Computed values

PBE gives TiFe15Al4 (P4/mmm) a volume per atom of 12.2 Å³/atom.
rev-vdW-DF2 gives HfZrS4 (P1) (remark: doubtful: it relaxed to a cell whose proportions differ from the given one's by over 8%) a formation enthalpy of -1.72 eV/atom.
LDA predicts that BeZnS2 (R3m) has a directionally averaged hole effective mass (harmonic mean) of 0.459 m₀.
PET-OMat-S (machine-learned potential) predicts that LuCo3Ag2 (P6/mmm) has a C44 of 42.41 GPa.
r2SCANh gives Cd5S2Se2Te (I-4m2) a computed band gap of 1.50 eV.
MACE-MPA-0 (machine-learned potential) gives Ru4SnSi3 (R3) a volume per atom of 14.4 Å³/atom.
PBE+D3(BJ) predicts that InGaZnO4 (R3m) (uniaxial strain ∥ [11-20]: -3%, transverse dimensions constant) has a conduction-band effective mass of 0.20 m₀. Experimentally, unstrained InGaZnO4 (amorphous) has an electron mass of 0.34 m_e.
PBEsol predicts that L12 YAl3 (Pm-3m) has a formation enthalpy of -0.45 eV/atom. Experiment gives YAl3 (P63/mmc) a formation enthalpy of -186 kJ/mol (give or take 0.019, at 298 K, by high-temperature Calvet calorimetry).
MACE-MPA-0 (machine-learned potential) predicts that Ta3NbN4O4 (Cm) (under biaxial strain of +1% in the (001) plane) has a volume per atom of 14.1 Å³/atom.
LDA gives NaYAsBr (P4/mmm) (under biaxial strain of -2% in the (001) plane) (remark: doubtful) a DOS within ~0.2 eV of E_F of 0.036 states/eV per atom.
BLYP gives cubic PbHfO3 (Pm-3m) (remark: doubtful) a directionally averaged hole effective mass (harmonic mean) of 1.671 m₀.
PBEsol predicts that PbZrO3 (Amm2) (under biaxial strain of +1.6% in the (010) plane, other dimensions fixed) has a computed direct gap E_g,dir of 2.857 eV.
LAK predicts that CuInO2 (P4mm) has a DOS within ~0.2 eV of E_F of 0.351 states/eV per atom and a ⟨v_F⟩ of 5.034 10⁵ m/s.
PBEsol gives NbWB2 (Amm2) a volume per atom of 10.7 Å³/atom.
PBEsol predicts that Ca2In3As3 (P4mm) (under uniaxial strain of -1% in the [110] direction) has a volume per atom of 23.0 Å³/atom.
PBEsol predicts that Ga2Al3Sb2As3 (Cm) has a directionally averaged hole effective mass (harmonic mean) of 0.153 m₀.
GLLB-SC gives ZrO2 (Pca21) a computed band gap of 6.97 eV. In experiments on ZrO2 (phase not stated), the band gap is 5.8 eV (gate oxide).
LDA gives SiGe (P-6m2) a C33 of 203.0 GPa and a C44 of 48.21 GPa.
r²SCAN gives Ru4GeC3 (R3m) a DOS within ~0.2 eV of E_F of 0.589 states/eV per atom.
PBE predicts that ScInN2 (P-3m1) (under uniaxial strain of +1.2% in the [0001] direction) has a volume per atom of 12.4 Å³/atom.
PBEsol gives Pd8GeSi7 (Pm) a DOS within ~0.4 eV of E_F of 0.278 states/eV per atom.
PET-OMat-S (machine-learned potential) predicts that GaAl5P2Sb4 (Cm) has a volume per atom of 26.8 Å³/atom.
MACE-MPA-0 (machine-learned potential) gives Ni4PtGe (P-6m2) (remark: without LO-TO splitting) a highest-frequency Γ mode without LO–TO splitting of 262 cm^-1.
LDA gives NiAuSn8 (C222) (under biaxial strain of +2% in the (001) plane) a unit-cell parameter a of 6.463 Å, a length of lattice vector b of 11.57 Å, a lattice parameter c of 6.273 Å, a calculated density of 8.537 g/cm^3, an avg. NN distance r_NN of 2.701 Å and a shortest Ni–X distance (X in the first shell) of 2.681 Å.
PET-OMat-S (machine-learned potential) gives Mg4CuO5 (I4/mmm) (-2% biaxial strain in the (001) plane) a strain energy of 6.213 meV atom⁻¹ and an avg. in-plane stress (+ = tension) of -5.304 GPa.
vdW-DF-cx gives AgPt (P3m1) a DOS within ~0.2 eV of E_F of 0.683 states/eV per atom and a ⟨v_F⟩ of 5.100 10⁵ m/s.
PET-OMat-S (machine-learned potential) gives IrNi3Ge2Si2 (Pm) a formation enthalpy of -0.41 eV/atom.
PET-OMAD-S (machine-learned potential) gives Na6CTe (Pmmm) a lowest Γ-point phonon frequency excluding acoustic modes (imaginary reported as negative) of -86.25 cm^-1.
GLLB-SC gives In4AlP5 (Imm2) (P = 4 GPa) a directionally averaged hole effective mass (harmonic mean) of 0.254 m₀.
PBEsol predicts that TiWN2 (P4/mmm) has a formation enthalpy of -0.97 eV/atom.
LDA predicts that 1T-SnSe2 (P-3m1) (+1.8% shear strain between [1-100] and [0001]) (remark: without LO-TO splitting) has a highest-frequency Γ mode without LO–TO splitting of 243 cm^-1.
PBEsol predicts that GdS (Fm-3m) (under biaxial strain of -1.5% in the (11-20) plane) has a calculated density of 7.615 g/cm^3, an avg. NN distance r_NN of 2.719 Å, a shortest Gd–X distance (X in the first shell) of 2.719 Å, a distance from Gd to its farthest first-shell neighbor of 2.756 Å and an out-of-plane strain ε_⊥ for the (11-20) orientation of 1.123 %. Experiment gives unstrained GdS (cubic, Fm-3m) a density of 7.26 g/cm³.